Calculated properties

cubic FeSi2 (110) surface (#225), 9.4 Å slab / DFT-LDA / work function Φ 4.9 eV; vs experiment: FeSi2 (Cmce): work function 4.7 eV (film, ultraviolet photoelectron spectroscopy)
V2Ir3Al (P4/mmm), (110) surface, 5.9 Å film / HSEsol+SOC / work function Φ 5.0 eV
tetragonal Ti4RuCoCu2 (110) surface (#99), 8.6 Å slab / r²SCAN (remark: doubtful) / work function Φ 4.3 eV
orthorhombic OsSi2 (110) surface (#64), 9.5 Å slab / GGA-PBEsol (remark: doubtful) / work function Φ 4.8 eV
hexagonal LaPdHg (10-10) surface (#189), 13.4 Å slab / GGA-PBEsol / work function Φ 3.1 eV
rhombohedral V7W6 (10-11) surface (#166), 12.6 Å slab / GGA-PBEsol / work function Φ 4.4 eV
tetragonal TiNbV (110) surface (#129), 4.5 Å slab / SCAN+rVV10 / work function Φ 4.5 eV
trigonal HgSbAs (11-20) surface (#156), 21.8 Å slab / BEEF-vdW / work function Φ 4.4 eV
tetragonal Cr2TeO6 (001) surface (#136), 13.7 Å slab / GGA-PBEsol / work function Φ 6.5 eV
tetragonal Ba3Mg2 (110) surface (#123), 9.1 Å slab / HSE / work function Φ 2.5 eV
cubic Cu3Sn (111) surface (#221), 8.8 Å slab / r2SCAN+SOC / work function Φ 4.7 eV
FeCo6Ni2 (Immm), (110) surface, 9.3 Å film / DFT-LDA / work function Φ 4.3 eV